Computed values

| Crystal | Symmetry | Functional | Result | experimental value |
|---|---|---|---|---|
| ThCoSi | I41md | r²SCAN | max. atomic moment 0.77 μB; μ_0M_s 0.15 T; magnitude of the spin polarization at the Fermi level 2 %; FM stabilisation energy against the most favourable competing order 10 meV per magnetic atom | - |
| GaLiTeS | Cc | r²SCAN | volume 24.7 Å3/atom | - |
| Cs2AuCl | P4/mmm | HSE | calculated minimum direct band gap 1.89 eV | - |
| HgMg₂ | I4₁/amd | r²SCAN | volume 20.7 Å3/atom | HgMg2 (Pnma): volume = 21.05 Å³/atom (diffraction) |
| InGeTe3 | R-3 | derived from a calculation of effective masses (r2SCAN on HSE06+D3's structure, without spin-orbit coupling) | r2SCAN contrast between electron and hole directions 2.1 | - |
| CuLaPbS₃ | Cmcm | an optimally tuned hybrid (PBE-based, with a spin-orbit correction) | calculated Eg^dir − Eg (optimally tuned hybrid) 0.13 eV | - |
| CsHBrCl | Pmmn | r2SCAN+rVV10 | density ρ 2.93 g/cm^3; E_hull (compound itself excluded from the hull) 27 meV per atom; cohesive energy per atom 2.82 eV per atom | - |
| LuBi2S4Cl | C2/m | r²SCAN | electronic part of the relative permittivity (εel) 8.25 | - |
| Ba2Ag3Cd | Imm2 | r²SCAN | density ρ 6.37 g/cm^3; E_hull (compound itself excluded from the hull) 19 meV per atom; cohesive energy per atom 2.59 eV per atom; D(EF) 0.74 per eV per atom | - |
| anti-Th3P4-type Pr₄As₃ | - | PBEsol, at 300 K with vibrations | mean atomic volume at T = 300 K from the PBEsol functional with lattice vibrations 26.19 Å3/atom | - |
| orthorhombic calcium titanium trioxide | - | r²SCAN | calculated Kane energy at the minimum direct band gap 0.55 eV | - |
| NbSbS₂ | R3̄m | LDA | net spin moment 0.00 μ_B/atom | - |